When Ta5Ti2C6Si (space group R3m) is calculated with SevenNet-l3i5 (machine-learned potential), the bulk modulus B0 is 242 GPa.
We ran rev-vdW-DF2 on BeClMnP (space group Cm) and found that its ΔHf is -0.38 eV/atom.
When CrMgO2 (space group R-3m) is calculated with DFT-PBEsol (remark: not the ground state), the average volume per atom is 9.0 Å3/atom.
We ran TPSS on Ti3VO8 (space group Cmmm) and found that its net magnetic moment μ is 0.08 μ_B/atom.
We ran PBE+D3(BJ) on 2H-WSe2 (space group P63/mmc) (+3.6% biaxial strain in the (0001) plane, other dimensions held) (remark: without LO-TO splitting) and found that its ω_max(Γ) is 294 1/cm. In experiments on unstrained WSe2 (P63/mmc), the highest zone-centre phonon is 310 cm⁻¹ (resonant Raman scattering).
We ran DFT-PBEsol on monoclinic lithium metaborate (-1% (001) biaxial strain) and found that its total energy per atom referenced to zero strain is 0.853 meV per atom and its mean in-plane stress σ∥ (positive = tensile) is -1.524 GPa.
When argutite (germanium dioxide) is calculated with MS2, the calculated bandgap is 1.47 eV. In experiments on GeO2 (P42/mnm), the band gap is 4.68 eV (rutile, 10 K, optical absorption).
We ran DFT-PBEsol on AuCoIn2 (space group Cmmm) (+3% (100) biaxial strain) (remark: doubtful: the average over energy may be far from the value at the Fermi level itself, and can even change the other way) and found that its density of states N(E) averaged over approximately EF ± 0.4 eV is 0.694 states/eV per atom and its spin polarization near EF is -43.78 %.
We ran DFT-PBE on Hf2V2Si3Ge (space group Pm) (+2.4% biaxial strain in the (001) plane) and found that its average volume per atom is 16.1 Å3/atom.
When Ge4OS3 (space group Pm) ([010] axis strained uniaxially by -0.8%) is calculated with rev-vdW-DF2, the unit-cell edge length a is 4.458 angstrom, the b-axis lattice constant is 3.485 angstrom, the lattice constant c is 10.20 angstrom, the density ρ is 4.224 g/cm^3, the average nearest-neighbor distance ⟨dNN⟩ is 2.262 angstrom and the shortest Ge–neighbor distance in the first coordination shell is 1.966 angstrom.
When Al3As4Ga (space group Amm2) (+1.2% (100) biaxial strain) is calculated with DFT-PBEsol (remark: without LO-TO splitting), the ω_max(Γ) is 370 1/cm.
We ran LDA (VWN) on Ti3CN2 (space group Fmmm) (remark: doubtful: it includes the strain energy of another functional's geometry) and found that its configurational energy (Cmmm ordering taken as zero) is 3.337 meV per atom.
We ran SCAN on K2NaGaAs2 (space group Ibam) (-3% biaxial strain in the (001) plane) and found that its calculated lowest direct bandgap is 1.473 eV.
When AlGa3N4 (space group P3m1) is calculated with PET-OMAD-S (machine-learned potential), the average volume per atom is 11.2 Å3/atom.
We ran rev-vdW-DF2 on CdS2Sn (space group P4mm) and found that its average volume per atom is 24.4 Å3/atom.
We ran DFT-PBE on a nanosheet of sodium hexachloroniobate (biaxial strain ε∥ = -1.5%) and found that its ionization potential (IP) is 7.68 eV.
When GaInS6Sc2 (space group Cm) ((001)-plane biaxial strain: +2%, cell clamped out of plane) is calculated with DFT (LDA), the hole effective mass (harmonic mean over directions) is 0.651 m₀.
When cubic aluminum nitride (space group F-43m) (+1.6% (110) biaxial strain) is calculated with PBE+D3(BJ), the mean high-frequency relative permittivity is 4.638 and the orientationally averaged refractive index in the long-wavelength limit is 2.154. In the lab, unstrained AlN (P63mc) shows a refractive index of 2.15 (infrared). In the lab, unstrained AlN (zinc blende, F-43m) shows an electronic permittivity of 4.2.
When CN2Nb3Ru (space group I4mm) (at 6 GPa) is calculated with DFT-r2SCAN, the unit-cell edge length a is 4.355 angstrom, the lattice constant c is 8.527 angstrom, the density ρ is 8.622 g/cm^3, the average nearest-neighbor distance ⟨dNN⟩ is 2.142 angstrom, the shortest N–neighbor distance in the first coordination shell is 2.115 angstrom and the longest N–neighbour distance in the first coordination sphere is 2.184 angstrom.
We ran PBE+D3(BJ) on Br3IMg2 (space group P3m1) (at 3 GPa) and found that its average volume per atom is 25.2 Å3/atom.
When NiV2 (space group Fm-3m) is calculated with PET-OMat-S (machine-learned potential), the elastic tensor component C11 is 150.3 GPa, the elastic tensor component C12 is 135.6 GPa and the elastic tensor component C44 is -5.30 GPa.
When PbSnCl4 (space group R-3m) is calculated with MACE-MPA-0 (machine-learned potential), the G_VRH is 10.30 GPa, the isotropic Young's modulus in the Voigt–Reuss–Hill (VRH) scheme is 28.40 GPa, the elastic tensor component C11 is 51.71 GPa, the elastic tensor component C12 is 29.48 GPa, the elastic tensor component C13 is 35.07 GPa and the elastic tensor component C33 is 46.58 GPa.
We ran DFT-r2SCAN on F2STa (space group P4/mmm) (remark: doubtful: it includes the strain energy of another functional's geometry) and found that its ΔHf is -2.23 eV/atom.
We ran DFT-PBEsol on LiSi2 (space group P-3m1) (remark: doubtful) and found that its lattice constant c is 4.326 angstrom.
When perovskite gadolinium scandate is calculated with MACE-MPA-0+D3(BJ) (machine-learned potential), the average volume per atom is 12.5 Å3/atom. In the lab, it shows a volume of 12.47 Å³/atom (diffraction).
When AgCl2Rb (space group P-3m1) is calculated with HSE06+D3(BJ), the calculated lowest direct bandgap is 4.184 eV.
We ran HSE06@PBE on LaLu2NbO7 (space group Cmcm) and found that its calculated lowest direct bandgap is 5.036 eV.
When In3AlO6 (space group R3) (-0.8% biaxial strain in the (0001) plane) is calculated with PET-OMat-S (machine-learned potential), the total energy per atom referenced to zero strain is 1.748 meV per atom and the mean in-plane stress σ∥ (positive = tensile) is -2.915 GPa.
We ran rev-vdW-DF2 on Pb4SeSnTe4 (space group R3m) (remark: doubtful) and found that its CBM effective mass is 0.13 m₀.
When half-Heusler FeSbTa is calculated with DFT-PBE (remark: without LO-TO splitting), the ω_max(Γ) is 265 1/cm.
When AlFe2Mn (space group I4/mmm) is calculated with DFT-PBEsol, the average volume per atom is 11.0 Å3/atom.
When KP4Sc3V (space group P-43m) ((001)-plane biaxial strain: +2.4%, cell clamped out of plane) is calculated with DFT-r2SCAN, the density of states N(E) averaged over approximately EF ± 0.2 eV is 0.894 states/eV per atom.